Compound	Symmetry	System	Functional	Remark	Result	experiment
BaB2HfO6	R-3	+1% uniaxial strain along [11-20]	DFT-r2SCAN	-	softest optical mode frequency at q = 0 (negative if unstable) 76.19 cm-1	-
ordered Ta0.5Nb0.5Pt	C2/m	ε_biax = +1.6% in the (001) plane	BEEF-vdW	-	average volume per atom 16.9 Å^3/atom	-
ordered Mg0.5Zn0.5O	P3m1	uniaxial strain ε = +3% along [0001]	vdW-DF-cx	-	ΔE vs. the undeformed cell 3.412 meV/atom; uniaxial stress (tension positive) 2.992 GPa	-
MgO2	Cmcm	-	TM	-	computed lowest direct bandgap 2.636 eV	MgO2 (Pa-3): optical gap = 4.41 eV (nanostructure, UV-Vis absorption)
AlCuMg	P-62m	-	DFT-HSE06	-	electronic density of states near the Fermi level (within about 0.2 eV) 0.290 states/eV per atom; Hill shear modulus 30.84 GPa; aggregate Young's modulus Y (VRH) 81.34 GPa; C11 115.5 GPa; C12 68.33 GPa; C13 44.51 GPa	-
GaY3Se2	Immm	-	DFT-r2SCAN	without LO-TO splitting	ω_max(Γ) 207 cm-1	-
Cd2Ba	Fd-3m	-	PBEsol+D3(BJ)	-	electronic density of states near the Fermi level (within about 0.2 eV) 0.958 states/eV per atom	-
VS	P-6m2	-	DFT-PBEsol	-	Debye temperature derived from elastic moduli 697.8 K	-